We ran GFN1-xTB (tight binding) on 3R-tungsten(IV) sulfide and found that its cell volume per atom is 16.9 Å3/atom. In experiments on it, the volume is 17.74 Å³/atom (diffraction). When the (100) surface of ZnSnO3 (zinc tin trioxide) (space group C2/m) (12.6 Å slab) is calculated with PBE, the mean distance to the closest neighbouring atom is 1.985 angstrom, the geometric slab thickness excluding atomic radii is 10.68 angstrom and the shortest interatomic contact is 1.930 angstrom. We ran PBE on the (10-10) surface of CsTlI2 (space group P-3m1) (4.5 Å film) and found that its surface energy γ is 0.10 J/m^2. We ran PBEsol on the (001) surface of rock-salt TiN (space group Fm-3m) (14.7 Å film) and found that its vacuum work function is 2.92 eV. Measurements on TiN (Fm-3m) find a work function of 3.74 eV.